Simulation summary

lanthanum aluminium oxide in P3m1; HSE06; calculated smallest valence-to-conduction band gap at the same k-point: 3.885 eV; vs expt.: LaAlO3 (R-3c): band gap = 5.6 eV (single crystal, optical measurement)
lithium hexafluoromanganate(IV) in P-3m1, (0001) biaxial strain, ε = -1%; PBEsol; net spin moment: 0.33 μB/atom
ZnCO3 in R-3c, on the lattice of CdCO3; PBEsol; average electron effective mass: 0.54 m0
CdMg3S2Se2 in P3m1; PET-OMAD-S (machine-learned potential); lowest q = 0 optical phonon frequency ν_opt (minus sign if imaginary): 32.15 cm^-1
BiNaPI in R3m; r2SCAN; calculated band gap: 1.26 eV
Mo2SSe3, 2D form; PBE (remark: doubtful); VBM depth below vacuum: 5.61 eV
HfVN2F2 in Pm; r2SCAN; net spin moment: 0.17 μB/atom
TiAl2BaO6 in R32; AM05; calculated smallest valence-to-conduction band gap at the same k-point: 1.678 eV
BiHg2 in P6/mmm; LDA; average Fermi velocity: 9.019 10⁵ m/s
ZrPb2GeN4 in Cm, (100)-plane biaxial strain: -3%, cell clamped out of plane; PBE; calculated smallest valence-to-conduction band gap at the same k-point: 2.068 eV
WTaSi2C4 in P3m1, (0001) biaxial strain, ε = -2.4%; r2SCAN; V/N: 11.5 Å³ per atom
BST 50/50 in Cm; PBE; calculated band gap: 2.33 eV; vs expt.: Ba0.5Sr0.5TiO3 (alloy, Pm-3m): optical gap = 3.05 eV (film, spin-coated at 5500 rpm on Si, annealed at 850 C, Tauc plot from reflectance)
LiNaSiH6 in F-43m; PBEsol; directionally averaged hole effective mass (harmonic mean): 0.652 m0
WN in P63mc, -1.2% biaxial strain in the (10-10) plane; PET-OMat-S (machine-learned potential); strain energy Es: 5.193 meV atom⁻¹; average in-plane stress (tensile positive): -5.618 GPa
RbCSeF3 in P21/c; r2SCAN (remark: without LO-TO splitting); highest optical phonon frequency at Γ: 1063 cm^-1
GaAgSeS in I212121, (001) biaxial strain, ε = -1%; LDA; average electron effective mass: 0.07 m0
BiSbSeTe2, 2D form, in-plane εxx = εyy = +1%; HSE06; calculated smallest valence-to-conduction band gap at the same k-point: 1.403 eV
Sn3As4 in P63/m; r2SCAN; DOS near EF (about ±0.4 eV): 0.235 states/eV per atom
NbVO4 in I-4m2, FM; PBEsol; net spin moment: 0.30 μB/atom
CdSbGaS4 in I-4; PBEsol; lattice parameter along the a axis: 5.487 Å; lattice parameter c: 11.40 Å; density ρ: 4.180 g/cm^3; average nearest-neighbor distance: 2.378 Å
Ni2GeSi in Pmm2, under uniaxial strain of +2% in the [100] direction; PBE; V/N: 12.6 Å³ per atom
Ru2IrNiAl4 in R-3m; PBE; DOS near EF (about ±0.2 eV): 0.186 states/eV per atom
Cu5Pd in C2/m, (010) biaxial strain, ε = +0.8%; PBE; lattice parameter along the a axis: 13.49 Å; b lattice parameter: 2.662 Å; lattice parameter c: 4.513 Å; density ρ: 9.153 g/cm^3; average nearest-neighbor distance: 2.581 Å; shortest bond length from Pd to its first coordination sphere: 2.620 Å
BiSbTe3, 2D form; PBE0@PBE; calculated band gap: 1.70 eV
cubic CsPbBr3 in Pm-3m, +1.5% shear strain between [110] and [001]; PBEsol; average electron effective mass: 0.19 m0
RuTiBa2O6 in Fm-3m; MACE-MPA-0 (machine-learned potential); K0: 168 GPa
Mg3B5C in Amm2; PBE; longest B bond length in the first coordination shell: 1.779 Å
Ba2HfPbO6 in P4/mmm, -2.4% uniaxial strain along [001]; r2SCAN; strain energy Es: 7.191 meV atom⁻¹; uniaxial stress σ (positive in tension): -6.545 GPa
cubic SrHfO3 in Pm-3m; GW (G₀W₀@PBE); calculated smallest valence-to-conduction band gap at the same k-point: 5.768 eV; vs expt.: SrHfO3 (Pnma): band gap = 6.1 eV (film, spectroscopic ellipsometry)
Y2InN3 in C2/m; LDA; calculated band gap: 1.46 eV
AlLi2 in Cmcm; PET-OMat-S (machine-learned potential); V/N: 16.3 Å³ per atom
BScN2 in P-4m2; SCAN; calculated band gap: 0.99 eV